formula & symmetry & case & method & remark & result & experiment \\
\hline
Nb2TaN3 & Pmn21 & - & PBE & - & density of states within about 0.4 eV of the Fermi level 0.104 states/eV per atom & - \\
PdAu7 & Cmmm & -3% uniaxial strain along [100], other dimensions held & PBEsol & - & mean distance to the nearest neighbour 2.786 Å; shortest distance from Au to its first shell of neighbours 2.769 Å; longest distance from Au to its first shell of neighbours 2.900 Å & - \\
Ba2Cd2BiAsF2 & P4mm & +1% biaxial strain in the (001) plane & HSE06@PBE & - & calculated band gap 0.97 eV & - \\
ordered In0.4Ga0.6P0.2As0.8 & R3m & - & PBEsol & - & volume 24.3 Å³ per atom & - \\
InY5N6 & C2/m & - & PBEsol & - & density 6.335 g/cm³; mean distance to the nearest neighbour 2.387 Å; lattice constant a 5.916 Å; lattice constant b 10.23 Å; lattice constant c 5.913 Å; β of the conventional cell 109.6 ° & - \\
fcc nickel & - & - & r²SCAN & - & net magnetic moment 0.73 μB per atom & saturation moment per atom 0.61 μB (fcc, 0 K) \\
CoCdLiF6 & P-31c & AFM stacking of FM (0001) layers & PBE & - & largest spin moment on one atom 2.983 μB; energy relative to the ferromagnetic start -1.10 meV per Co atom & - \\
NiIrGeSi & Pm & - & PBE & - & density of states within about 0.2 eV of the Fermi level 0.381 states/eV per atom & - \\
ZnAc2Ge & Fm-3m & - & LDA & - & density of states within about 0.2 eV of the Fermi level 0.877 states/eV per atom; mean Fermi velocity 3.775 10⁵ m/s & - \\
Ni3Mn3SbP2 & P-6 & - & r²SCAN+rVV10 & - & density of states within about 0.2 eV of the Fermi level 0.572 states/eV per atom; spin polarisation near the Fermi level -15.89 %; largest spin moment on one atom 3.358 μB & - \\
RuZrSr2O6 & I4/m & uniaxial strain ε = +0.8% along [001] & PBEsol & - & net magnetic moment 0.20 μB per atom & - \\
rock-salt germanium carbide & Fm-3m & - & r²SCAN+D3(BJ) & - & volume 10.1 Å³ per atom & - \\
Zr2WTa4C7 & Cm & - & r²SCAN+rVV10 & doubtful: it includes the strain energy of another functional's geometry & formation energy -0.73 eV per atom & - \\
Ni2Ge (dinickel germanide) & P63/mmc & using the Pt2Ge cell parameters & PBEsol & - & density of states within about 0.2 eV of the Fermi level 0.859 states/eV per atom; largest spin moment on one atom 0.000 μB & - \\
BiAuS2 & P3m1 & - & PET-OMAD-S (machine-learned potential) & - & elastic constant C11 48.66 GPa; elastic constant C12 82.52 GPa; elastic constant C13 39.05 GPa; elastic constant C33 74.42 GPa; elastic constant C44 -17.42 GPa & - \\
cubic lead titanium oxide & Pm-3m & - & r²SCAN & doubtful: the step to a band edge, which was taken from another method's bands, may not hold here & calculated smallest direct gap 1.906 eV & - \\
LiAlCl4 (lithium aluminum chloride) & - & sheet & PBE & - & mean in-plane Young's modulus of the sheet 28.67 N/m & - \\
AlCd2Mn & Fm-3m & - & PET-OMat-S (machine-learned potential) & - & formation energy 0.26 eV per atom & - \\
simple cubic elemental bismuth & - & - & LDA+SOC & - & volume 33.6 Å³ per atom & Bi (R-3m): volume 35.39 Å³/atom (diffraction) \\
CuAu-ordered AlGaAs2 & P-4m2 & - & HSE06@PBE & - & calculated band gap 1.58 eV & - \\
GaB3N2As2 & Pmm2 & - & rVV10 & doubtful: the gap is so narrow that the bands may be inverted & hole mass (harmonic mean over directions) 0.355 m_e & - \\
ordered CdS0.5Te0.5 & P63mc & P3m1 chemical order, 50% hetero-pairs & PET-MAD-S 1.6 (machine-learned potential) & - & volume 30.0 Å³ per atom & - \\
CaZrTa2O8 & C2 & - & PBEsol & - & mean electron effective mass 1.14 electron masses & - \\
ordered Ga0.5In1.5O3 & Pm & uniaxial strain ε = +3% along [100] & mBJ & - & calculated band gap 2.80 eV & - \\
D022 VAl3 & I4/mmm & - & rSCAN & - & volume 14.4 Å³ per atom & - \\
GaIn2As2Sb & P3m1 & strained +3.6% in shear between [1-100] and [0001] & PBEsol & - & calculated band gap 0.00 eV & - \\
ordered Cd0.5Zn0.5SiO3 & R3 & - & MACE-MPA-0 (machine-learned potential) & - & formation energy -2.19 eV per atom & - \\
NbTi2ZrSi8 & Pm & uniaxial strain ε = -2% along [100] & r²SCAN & - & longest distance from Nb to its first shell of neighbours 2.889 Å; mean transverse strain 0.573 % & - \\
NbWCN & Pmm2 & - & r²SCAN & - & density of states within about 0.2 eV of the Fermi level 0.101 states/eV per atom & - \\
ordered Cd0.8Hg0.2S & Imm2 & +3% (001) biaxial strain & r²SCAN+rVV10 & - & volume 25.4 Å³ per atom & - \\
Sn2CuAg5 & Immm & +1.6% (010) biaxial strain & PBE & - & longest distance from Sn to its first shell of neighbours 3.671 Å; strain normal to the (010) plane -1.694 % & - \\
Dy6Co2Ga & Immm & - & PBE & - & lattice constant a 9.239 Å; lattice constant b 9.545 Å; lattice constant c 9.836 Å & - \\